Within DD-r2SCANH, Mg2TaN3 in #36 is found to have a computed minimum vertical band gap of 5.004 eV.
Within DFT (PBEsol), BeZnSi2As4 in #121 (remark: without LO-TO splitting) is found to have a maximum zone-center phonon frequency (no LO-TO splitting) of 536 cm^-1.
RbNaS in P-6m2 was studied in MACE-MPA-0 (machine-learned potential) (remark: without LO-TO splitting), where its maximum zone-center phonon frequency (no LO-TO splitting) equals 261 cm^-1.
Within HSEsol, WTiRu6 in #187 is found to have an electronic DOS in a window of about ±0.2 eV centered on the Fermi energy of 0.872 states/eV per atom.
Nb2Mo3 in #166 (at 4 GPa) was studied in HSE06 hybrid DFT, where its electronic DOS in a window of about ±0.2 eV centered on the Fermi energy equals 0.432 states/eV per atom.
Within PBEsol+D3(BJ), Al2SnI6 in #146 is found to have an average electron effective mass of 0.68 m0.
Li2In in #139 was studied in OFR2, where its ΔEf equals -0.30 eV/atom.
KRbSrZn2Se4 in #8 was studied in SevenNet-l3i5+D3(BJ) (machine-learned potential), where its lowest ω_opt(Γ) (< 0 if imaginary) equals 51.74 cm^-1.
Within DFT-LDA, Fr2CsCuF6 in #225 (remark: doubtful) is found to have an average electron effective mass of 1.62 m0.
SrYAlGa3 in #160 was studied in SevenNet-l3i5 (machine-learned potential), where its bulk modulus K equals 61 GPa.
Within HSE06 hybrid DFT, CsCl-type ruthenium monosilicide in #221 is found to have a computed energy gap of 0.00 eV. In experiments on RuSi (P213), the band gap is 0.31 eV (activated resistivity).
BaIn4Bi2 in #12 was studied in DFT (PBEsol), where its V/N equals 30.1 Å³/atom.
Cs6Au2IBr3 in #5 was studied in DFT (PBEsol), where its static εr equals 6.2.
Within WC, Ba2MgO3 in #71 is found to have a V/N of 17.1 Å³/atom.
Rb2AuBr in Cmcm was studied in r2SCAN+SOC, where its average electron effective mass equals 0.63 m0.
Within r2SCAN meta-GGA, MgCdZn2S4 in #111 (with the lattice vectors of MgCdZn2Se4) is found to have a nearest-neighbor distance averaged over all atoms of 2.504 Å and an average S-site bond length (4 nearest neighbors) of 2.536 Å.